DFT results

Calculations on K₂BaCdBiSb [I2₁2₁2₁] with SevenNet-l3i5 (machine-learned potential) (remark: without LO-TO splitting) yield an ω_max(Γ) of 110 cm⁻¹. Calculations on Cd₃HgSTe₃ [P3m1] (ε_[11-20] = -0.5%, uniaxial) with PET-MAD-S 1.6 (machine-learned potential) (remark: without LO-TO splitting) yield an ω_max(Γ) of 262 cm⁻¹. Calculations on CsRb3Cl8 [Cm] with GGA-PBEsol (remark: without LO-TO splitting) yield an ω_max(Γ) of 332 cm⁻¹. With MACE-MPA-0 (machine-learned potential), we obtain for Ca₆HfO₈ [Fm-3m] (remark: without LO-TO splitting) an ω_max(Γ) of 596 cm⁻¹. With GGA-PBEsol, we obtain for AlVO₄ [P2/c] (remark: without LO-TO splitting) an ω_max(Γ) of 835 cm⁻¹. Calculations on RbC₂O₂ [C2/m] with GGA-PBEsol (remark: without LO-TO splitting) yield an ω_max(Γ) of 1782 cm⁻¹. Experimentally, unstrained SrO2 (I4/mmm) has a highest zone-centre phonon of 865 cm⁻¹ (powder, Raman). With r2SCAN+D3(BJ), we obtain for SrO2 [Cmcm] (+2% biaxial strain in the (001) plane) (remark: without LO-TO splitting) an ω_max(Γ) of 871 cm⁻¹. Calculations on HgZnSe2 [I-42d] (at 4.5 GPa) with GAM (remark: without LO-TO splitting) yield an ω_max(Γ) of 215 cm⁻¹. With GGA-PBEsol, we obtain for In₂Al₂P₃Sb [R3m] (ε_biax = +2% in the (11-20) plane, all other strains zero) (remark: without LO-TO splitting) an ω_max(Γ) of 407 cm⁻¹. With GGA-PBEsol, we obtain for LiNbO3-type ZnGeO₃ [R3c] (ε_[11-20] = -2%, uniaxial) (remark: without LO-TO splitting) an ω_max(Γ) of 725 cm⁻¹. With GGA-PBEsol, we obtain for AgCuGa2Se4 [I-4] (at 6 GPa) (remark: without LO-TO splitting) an ω_max(Γ) of 278 cm⁻¹. In experiments on MgV2O6 (C2/m), the highest zone-centre phonon is 925 cm⁻¹ (powder, Raman). Calculations on MgV₂O₆ [C2/m] with GGA-PBEsol (remark: without LO-TO splitting) yield an ω_max(Γ) of 1009 cm⁻¹. With HSE06 hybrid DFT, we obtain for LaAgZnAl₂ [I-4m2] (remark: without LO-TO splitting) an ω_max(Γ) of 350 cm⁻¹. With HSE06 hybrid DFT, we obtain for CdAgCu [I4mm] (remark: without LO-TO splitting) an ω_max(Γ) of 153 cm⁻¹. With SevenNet-0 (machine-learned potential), we obtain for TaPO [P21/c] (remark: without LO-TO splitting) an ω_max(Γ) of 590 cm⁻¹. With GGA-PBEsol, we obtain for Al₄NP₂Sb [P-4m2] (ε_biax = +1.6% in the (110) plane, all other strains zero) (remark: without LO-TO splitting) an ω_max(Γ) of 464 cm⁻¹. With GFN1-xTB (tight binding), we obtain for ordered InP₀.₄As₀.₆ [I-4m2] (remark: without LO-TO splitting) an ω_max(Γ) of 340 cm⁻¹. Calculations on SrLa₂Ag [P4mm] with PET-OMat-S (machine-learned potential) (remark: without LO-TO splitting) yield an ω_max(Γ) of 102 cm⁻¹. Calculations on Cs4BaSr3Bi4 [I-42m] (+1.6% biaxial strain in the (001) plane) with r2SCAN meta-GGA (remark: without LO-TO splitting) yield an ω_max(Γ) of 131 cm⁻¹. Calculations on MnZnSi [I4/mmm] with GGA-PBEsol (remark: without LO-TO splitting) yield an ω_max(Γ) of 449 cm⁻¹. With PET-MAD-S 1.6 (machine-learned potential), we obtain for Bi₂GeS [I-42d] (same cell size and shape as Tl₂GeS) (remark: without LO-TO splitting) an ω_max(Γ) of 194 cm⁻¹. Calculations on Zr3PdAu5Al3 [Imm2] with PET-OMat-S (machine-learned potential) (remark: without LO-TO splitting) yield an ω_max(Γ) of 226 cm⁻¹. Calculations on HfZrNiS₄ [Cm] (under biaxial strain of +1% in the (001) plane) with PET-OMat-S+D3(BJ) (machine-learned potential) (remark: without LO-TO splitting) yield an ω_max(Γ) of 390 cm⁻¹. With HSE06 hybrid DFT, we obtain for RaAuSeF [P4/nmm] (-1.5% biaxial strain in the (110) plane, other dimensions held) (remark: without LO-TO splitting) an ω_max(Γ) of 253 cm⁻¹.